First-principles data

Compound	Space group	Case	Method	Remark	Result	measured
ordered Sn2.5Ge0.5Pb2	Cm	-	MACE-MPA-0 (machine-learned potential)	-	volume 37.0 Å³ per atom	-
Co2Ni3Si10	Immm	+1.2% (001) biaxial strain	DFT (LDA)	-	density of states within about 0.4 eV of the Fermi level 0.190 states/eV per atom	-
Sn3SiC	Ima2	at 1 GPa	DFT (PBEsol)	-	volume 19.9 Å³ per atom	-
ZrSn2S6	P-31m	-	vdW-DF2	-	volume 25.8 Å³ per atom	-
ZnHg2S2Se	Cmc2_1	in the CdHg2S2Se lattice	TPSSh	-	computed band gap 0.70 eV	-
WS2	P-6m2	at 1 GPa	DSH	-	computed band gap 1.70 eV	WS2 (P-6m2): optical gap 1.97 eV (film, 1 layer, optical absorption edge)
NbSe2	P63mc	-	rev-vdW-DF2	-	density 6.429 g/cm³; mean distance to the nearest neighbour 2.606 Å; lattice constant a 3.456 Å; lattice constant c 25.06 Å; mean distance from the Nb site to its 6 nearest neighbours 2.607 Å	NbSe2 (hexagonal, high-temperature form): density 6.46 g/cm³
AgCu3Al6	P3m1	-	DFT (r2SCAN)	-	density 4.996 g/cm³; mean distance to the nearest neighbour 2.477 Å; lattice constant a 4.156 Å; lattice constant c 10.23 Å; mean distance from the Ag site to its 11 nearest neighbours 2.722 Å	-
platinum tetrafluoride	I4_1md	uniaxial strain ∥ [110]: -0.75%	DFT (PBEsol)	-	mean transverse strain 0.057 %	-
FeSeO	P2_1/c	-2.4% (100) biaxial strain	DFT (PBEsol)	-	volume 11.2 Å³ per atom	-
Ir2Rh3Ag	P3m1	-	DFT (r2SCAN)	-	energy of formation 0.13 eV per atom	-
Ru2V2CN3	Cmmm	on the lattice of Ti2V2CN3	MVS	-	density of states within about 0.2 eV of the Fermi level 0.801 states/eV per atom	-
ScInPo2	P-3m1	-	SG4	without LO-TO splitting	top optical phonon 231 cm⁻¹	-
Co2Rh2NiAg	Amm2	-	BEEF-vdW	-	density of states within about 0.2 eV of the Fermi level 1.165 states/eV per atom; spin polarisation near the Fermi level -44.28 %; largest spin moment on one atom 1.883 μB	-
Ta5Bi	Cmmm	-	PET-MAD-S 1.6 (machine-learned potential)	-	volume 18.8 Å³ per atom	-
Cd5SnSe4Te2	Pmm2	-	DFT (LDA)	-	density of states within about 0.4 eV of the Fermi level 0.323 states/eV per atom	-
ordered BaSe0.8Te0.2	I4/m	in the Sr5Se4Te lattice	DFT (PBEsol)	-	bulk modulus 73 GPa	-
U2NiZnSn2	P-6m2	-	DFT (r2SCAN)	doubtful	volume 20.2 Å³ per atom	-
PdSn3	Pmmn	-0.5% biaxial strain in the (001) plane	DFT (r2SCAN)	doubtful: the k-mesh, or the interpolation on it, may be too coarse	density of states within about 0.2 eV of the Fermi level 0.447 states/eV per atom	-
C14H10In2Cl4O4	P-1	-	vdW-DF3-opt2	-	volume 12.7 Å³ per atom	-
Pb3STeSe	C2/m	-1.2% biaxial strain in the (100) plane	DFT (r2SCAN)	-	hole mass (harmonic mean over directions) 0.139 m_e; energy relative to the unstrained cell 1.826 meV/atom; mean in-plane stress, positive in tension -0.816 GPa	-
Y2Ni4AlGe3	P-4m2	uniaxial strain ∥ [100]: -3%	DFT (PBEsol)	-	volume 15.3 Å³ per atom	-
CoPt3	Pm-3m	-1% biaxial strain in the (110) plane	DFT (PBEsol)	-	density of states within about 0.2 eV of the Fermi level 1.330 states/eV per atom; mean Fermi velocity 3.401 10⁵ m/s; spin polarisation near the Fermi level -40.99 %; largest spin moment on one atom 1.994 μB; energy relative to the unstrained cell 4.619 meV/atom; mean in-plane stress, positive in tension -4.681 GPa	unstrained CoPt3 (Cu3Au type, Pm-3m): ordered moment 1.64 μB (for Co, atomically ordered)
Mg6Te5Se	C2/m	-	MACE-MPA-0 (machine-learned potential)	-	shear modulus (Hill average) 25.68 GPa; Young's modulus (Hill average) 64.40 GPa; Poisson's ratio (Hill average) 0.254; longitudinal speed of sound in a polycrystal 4.096 km/s; transverse speed of sound in a polycrystal 2.353 km/s; elastic Debye temperature 263.5 K	-